formula  space group  system  method  remark  result  observed
VCrO2  R-3m  magnetic ordering: 120° spiral  WC  -  highest spin magnetic moment among all atomic sites 2.344 μB; magnetic energy difference ΔE vs. the FM-start calculation -247.6 meV per Cr atom  -
BaNiS2O8  R-3  in the BaNiSe2O8 lattice  PBE0  -  highest spin magnetic moment among all atomic sites 1.796 μB; optical transition energy (median) 16.28 eV  -
Ag2FeSiS4  Pc  spins 90° spiral  HSE  -  highest spin magnetic moment among all atomic sites 3.454 μB  -
Y2ZnMnO6  C2/m  spins alternating (010) planes  GGA-PBEsol  -  highest spin magnetic moment among all atomic sites 2.389 μB; E − E_FM (FM-initialized reference) 4.32 meV per Mn atom  -
NiGa2O4  Imma  -  GGA-PBEsol  -  highest spin magnetic moment among all atomic sites 1.533 μB; optical transition energy (median) 6.964 eV  -
RbFeGaF6  P312  -  rSCAN  -  highest spin magnetic moment among all atomic sites 3.617 μB  -
CoTeMoO6  P21212  -  r²SCAN  not the ground state  highest spin magnetic moment among all atomic sites 2.647 μB  ordered moment = 3.13 μB (for Co, 10 K, powder neutron diffraction)
LiLu2OsO6  P21/c  on the lattice of LiLa2OsO6  HSE  -  highest spin magnetic moment among all atomic sites 2.245 μB  -
AlV3C2N2  P-6m2  -  HSE  -  highest spin magnetic moment among all atomic sites 1.050 μB  -
EuPtAl2  R3m  -  PBEsol+SOC  -  highest spin magnetic moment among all atomic sites 6.477 μB; magnitude of the largest atomic orbital magnetic moment 0.427 μB; energy relative to the Cmcm phase 111.5 meV atom⁻¹  -
Sr2UCu2S5  C2/m  -  MVS  -  highest spin magnetic moment among all atomic sites 2.133 μB  -
La2FeNiO6  R-3  -  LDA  doubtful: the cells may be in different spin or electronic states, so their differences needn't come from the stated change  highest spin magnetic moment among all atomic sites 2.013 μB  -
VPt3Se5Te3  P3m1  -  HSE  -  highest spin magnetic moment among all atomic sites 1.991 μB  -
PuF3  P63/m  -  r²SCAN  -  highest spin magnetic moment among all atomic sites 4.981 μB  -
MgMnCoPt  P-43m  -  GGA-PBEsol  doubtful: the result may have an error that comes from the set-up or the analysis  highest spin magnetic moment among all atomic sites 3.064 μB  -
SrFeBi2O6  R3  +1% [0001] uniaxial strain  HSE  -  highest spin magnetic moment among all atomic sites 4.180 μB  -